RPBE run on C, 2D form finished: WF = 4.17 eV
revPBE run on SnTi3(111) slab (Pm-3m), 4.8 Å thick finished: WF = 3.75 eV
DFT-PBEsol run on InSb (Imm2), (100) surface, 16.8 Å film finished: WF = 4.23 eV [measured: InSb (F-43m): work function = 4.77 eV (300 K, photoelectric emission)]
DFT-PBE run on GePd2Si(010) slab (Pmc21), 12.3 Å thick finished: WF = 4.29 eV
DFT-PBE run on AgAl2Ni(010) slab (C2/m), 4.3 Å thick finished: WF = 4.37 eV
DFT (r2SCAN) run on LiAg3 (P63/mmc), (10-10) surface, 9.8 Å film finished: WF = 4.13 eV
DFT (r2SCAN) run on WTe2 (Pmn21), sheet, 1 layer finished: WF = 4.49 eV [measured: WTe2 (Pmn21): work function = 4.9 eV ((001) face, laser ARPES)]
optB86b-vdW run on SSeSn2(11-20) slab (R-3m), 6.2 Å thick finished: WF = 4.25 eV